Simulation summary

Calculations on monoclinic BaSiH3 in C2/m, no. 12 with hybrid DFT (HSE06) yield a V/N of 17.1 A^3/atom.
With DFT (r2SCAN), we obtain for rhombohedral UNSe in R-3m, no. 166 a V/N of 20.8 A^3/atom.
Calculations on tetragonal Ga4Fe2Li in I4/mmm, no. 139 with DFT-PBE yield a ΔH_f of -0.20 eV atom⁻¹.
With HSE06, on r2SCAN+rVV10's cells, we obtain for tetragonal BaCsSb in P4/nmm, no. 129 a rate of change of the HSE06 band gap with pressure of 190.3 meV per GPa.
Calculations on trigonal Cr3TeBr4Cl3 in P3m1, no. 156 with r2SCAN+rVV10 yield a FM stabilisation energy against the most favourable competing order of -2 meV per magnetic atom.
Calculations on orthorhombic HgF3 in Ibam, no. 72 with r2SCAN+U yield a net magnetic moment μ of 0.00 Bohr magnetons per atom.
With hybrid DFT (HSE06), we obtain for O2-CoLiO2 in P63mc, no. 186 a theoretical minimum direct band gap of 4.31 eV.
Calculations on MgMnFeAs2 in P-4m2 with DFT (r2SCAN) yield a calculated density of 4.55 g/cc, an energy relative to competing phases of 101 meV/atom and a cohesive energy of the solid of 3.43 eV atom⁻¹.
Calculations on tetragonal Mn2EuGe2 in I4/mmm, no. 139 with DFT (r2SCAN) yield a V/N of 19.3 A^3/atom.
With DFT (r2SCAN), we obtain for cubic HgTi3H3 in Pm-3n, no. 223 a V/N of 10.9 A^3/atom.
Calculations on monoclinic SbO2F in C2/m, no. 12 with r2SCAN+rVV10 yield a ΔH_f of -1.72 eV atom⁻¹.
With DFT (r2SCAN), we obtain for cubic RhVSb in F-43m, no. 216 an ε_d of occupied Rh states of -3.41 eV.
With RPBE, we obtain for orthorhombic Zn2Ba in Imma, no. 74 (compare: mixture) a RPBE equilibrium volume of 28.34 A^3/atom and an energy of formation E_f at the RPBE level of -0.203 eV atom⁻¹.
With DFT (r2SCAN), we obtain for Cs2MgCrH6 in P-3m1 a net magnetic moment μ of 0.00 Bohr magnetons per atom.
With DFT (r2SCAN), we obtain for RbNa2ScF6 in R3c a calculated density of 3.22 g/cc, an energy relative to competing phases of 35 meV/atom and a cohesive energy of the solid of 4.74 eV atom⁻¹.
With hybrid DFT (HSE06), we obtain for Mg2ZnN2 in I4/mmm a theoretical VBM–CBM gap of 2.50 eV.
Calculations on PdSn in P-6m2 with DFT (r2SCAN) yield a V/N of 20.5 A^3/atom. In experiments on PdSn (Pnma), the volume is 18.74 Å³/atom (diffraction).
Calculations on orthorhombic BeB7 in Ima2, no. 46 with r2SCAN+rVV10 yield a ΔH_f of -0.07 eV atom⁻¹.
With r2SCAN linear response, we obtain for CsFeO2 in Cmce (transition: Néel) a Curie-Weiss temperature from linear response of -1351 K, a magnon bandwidth from linear-response theory of 151 meV and a linear-response magnon speed of 58.0 km/s.
With r2SCAN+rVV10, we obtain for SrCrF4 in I4/mcm a theoretical minimum direct band gap of 2.70 eV.
With DFT (r2SCAN), we obtain for monoclinic VO5As in Cc, no. 9 a calculated density of 3.73 g/cc, an energy relative to competing phases of 14 meV/atom and a cohesive energy of the solid of 4.96 eV atom⁻¹.
Calculations on orthorhombic Li2Si2O5 in Ccc2, no. 37 with DFT-PBEsol yield a ΔH_f of -2.68 eV atom⁻¹. In experiments on it, the formation enthalpy is -2560 kJ/mol (powder, 298.15 K, hydrofluoric acid solution calorimetry).
Calculations on trigonal PtMgTe2Br2 in P-3m1, no. 164 with r2SCAN+rVV10 yield a theoretical VBM–CBM gap of 0.00 eV.
With DFT (r2SCAN), we obtain for orthorhombic VNiO3 in Cmcm, no. 63 a ΔH_f of -2.00 eV atom⁻¹.
With r2SCAN+rVV10, we obtain for orthorhombic Bi2ZnSr2 in Pmmn, no. 59 an elastic shear modulus of 21 GPa and a Young modulus of 52 GPa.
With hybrid DFT (HSE06), we obtain for tetragonal WOCl3 in P42/mnm, no. 136 a theoretical VBM–CBM gap of 1.00 eV.
With DFT (r2SCAN), we obtain for orthorhombic RuVBaH6 in Fdd2, no. 43 a calculated density of 4.54 g/cc, an energy relative to competing phases of 107 meV/atom and a cohesive energy of the solid of 3.33 eV atom⁻¹.
Calculations on chalcopyrite InGaP2 in I-42d (gap: HSE06, wavelength: 589, thickness: 500) with r2SCAN+rVV10 with independent particles and HSE06's gap, where absorption reaches 1 per μm yield a photon energy at α = 1 × 10⁴ cm⁻¹ of 2.09 eV.
With hybrid DFT (HSE06), we obtain for tetragonal Fe2MnLi3F12 in I41md, no. 109 a maximum local magnetic moment of 4.06 Bohr magnetons, a μ_0M of 0.00 T and a FM stabilisation energy against the most favourable competing order of -34 meV per magnetic atom.
Calculations on cubic AgKCs2Cl6 in Fm-3m, no. 225 with hybrid DFT (HSE06) yield a theoretical minimum direct band gap of 1.58 eV.
Calculations on tetragonal Na3PO4 in I-42m, no. 121 with hybrid DFT (HSE06) yield a theoretical VBM–CBM gap of 5.64 eV.
Calculations on rhombohedral CoAgF3 in R-3, no. 148 with r2SCAN+U yield a V/N of 13.9 A^3/atom.